Computed values

With PBE, we obtain for MnNiAl (P6$_{3}$/mmc) a lattice constant a of 4.135 Å, a lattice constant c of 5.134 Å, a density of 6.144 g/cm³, a mean distance to the nearest neighbour of 2.447 Å, a shortest distance from Ni to its first shell of neighbours of 2.387 Å and a longest distance from Ni to its first shell of neighbours of 2.710 Å.
With PBEsol, we obtain for Sn$_{3}$SeTe$_{2}$ (P$\bar{3}$m1) ((0001) in-plane biaxial strain of +1.2%) a lattice constant a of 4.417 Å, a lattice constant c of 10.54 Å, a density of 6.434 g/cm³, a mean distance to the nearest neighbour of 3.075 Å, a shortest distance from Te to its first shell of neighbours of 3.144 Å and a longest distance from Te to its first shell of neighbours of 3.145 Å.
Calculations on Cu4Cr3NiO8 (C2/m) with PBE+U yield a lattice constant a of 11.40 Å, a lattice constant b of 5.810 Å, a lattice constant c of 5.386 Å and a β of the conventional cell of 111.9 °.
Calculations on CuSb$_{2}$GaTe$_{5}$ (P3m1) ((0001) in-plane biaxial strain of +3.6%) with PBE+D3(BJ) yield a lattice constant a of 4.278 Å, a lattice constant c of 15.66 Å, a density of 6.790 g/cm³, a mean distance to the nearest neighbour of 2.924 Å, a shortest distance from Te to its first shell of neighbours of 2.783 Å and a longest distance from Te to its first shell of neighbours of 3.139 Å.
With PBEsol, we obtain for LaRu$_{3}$Si$_{2}$ (P6/mmm) ((0001) in-plane biaxial strain of -0.8%) a lattice constant a of 5.580 Å, a lattice constant c of 3.603 Å, a density of 8.515 g/cm³, a mean distance to the nearest neighbour of 2.551 Å, a shortest distance from Ru to its first shell of neighbours of 2.417 Å and a longest distance from Ru to its first shell of neighbours of 2.417 Å. When unstrained LaRu3Si2 (P6/mmm) is measured, a = 5.676, c = 3.558 Å (powder XRD at room temperature).
Calculations on Ga6Se7 (P21/m) with PBEsol yield a lattice constant a of 8.785 Å, a lattice constant b of 3.825 Å, a lattice constant c of 16.59 Å, a density of 5.870 g/cm³, a mean distance to the nearest neighbour of 2.545 Å and a β of the conventional cell of 99.78 °.
Calculations on TiV2NbO8 (Pmmm) (-0.8% uniaxial strain along [100]) with PBE yield a lattice constant a of 2.933 Å, a lattice constant b of 6.590 Å, a lattice constant c of 6.655 Å, a density of 4.786 g/cm³, a mean distance to the nearest neighbour of 1.968 Å and a shortest distance from O to its first shell of neighbours of 1.957 Å.
With PBE, we obtain for Ba$_{3}$HfZr$_{2}$O$_{9}$ (Cmmm) ((001) in-plane biaxial strain of -1%) a lattice constant a of 5.915 Å, a lattice constant b of 17.74 Å, a lattice constant c of 4.248 Å, a density of 6.831 g/cm³, a mean distance to the nearest neighbour of 2.267 Å and a shortest distance from O to its first shell of neighbours of 2.078 Å.
With PBEsol, we obtain for LiCuTa₂O₆ (R32, #155) a lattice constant a of 5.180 Å, a lattice constant c of 13.91 Å, a density of 8.139 g/cm³ and a mean distance to the nearest neighbour of 1.972 Å.
With PBE, we obtain for ordered Sn$_{0.4}$Si$_{0.6}$ (Imm2) a lattice constant a of 4.168 Å, a lattice constant b of 4.208 Å, a lattice constant c of 29.84 Å, a density of 4.083 g/cm³, a mean distance to the nearest neighbour of 2.536 Å and a shortest distance from Sn to its first shell of neighbours of 2.596 Å.
With PBEsol, we obtain for CuVSSe (Pmm2) ((001) in-plane biaxial strain of +0.5%) a lattice constant a of 3.875 Å, a lattice constant b of 3.882 Å, a lattice constant c of 5.208 Å, a density of 4.780 g/cm³, a mean distance to the nearest neighbour of 2.294 Å and a shortest distance from Se to its first shell of neighbours of 2.412 Å.
Calculations on TaMoC$_{2}$ (R$\bar{3}$m) (under 6 GPa) with PBE yield a lattice constant a of 3.116 Å, a lattice constant c of 15.14 Å, a density of 11.77 g/cm³, a mean distance to the nearest neighbour of 2.197 Å, a shortest distance from C to its first shell of neighbours of 2.196 Å and a longest distance from C to its first shell of neighbours of 2.199 Å.
With PBE, we obtain for VMoC (P3m1) ((11$\bar{2}$0) in-plane biaxial strain of -1%) a lattice constant a of 2.964 Å, a lattice constant c of 4.530 Å, a density of 7.596 g/cm³, a mean distance to the nearest neighbour of 2.040 Å, a shortest distance from V to its first shell of neighbours of 2.011 Å and a longest distance from V to its first shell of neighbours of 2.026 Å.
With r2SCAN, we obtain for ordered InP$_{0.75}$As$_{0.25}$ (Pm) a lattice constant a of 6.901 Å, a lattice constant b of 4.204 Å, a lattice constant c of 7.278 Å, a density of 4.932 g/cm³, a mean distance to the nearest neighbour of 2.566 Å and a β of the conventional cell of 90.01 °.
Calculations on CoPd (P$\bar{6}$m2) (+1.5% [0001] uniaxial strain) with PBEsol yield a lattice constant a of 2.643 Å, a lattice constant c of 4.249 Å, a density of 10.69 g/cm³, a mean distance to the nearest neighbour of 2.616 Å, a shortest distance from Pd to its first shell of neighbours of 2.616 Å and a longest distance from Pd to its first shell of neighbours of 2.643 Å.
With PBE, we obtain for MgZn$_{6}$O$_{7}$ (Cm) a lattice constant a of 10.84 Å, a lattice constant b of 3.276 Å, a lattice constant c of 9.791 Å, a density of 5.073 g/cm³, a mean distance to the nearest neighbour of 1.997 Å and a β of the conventional cell of 95.68 °.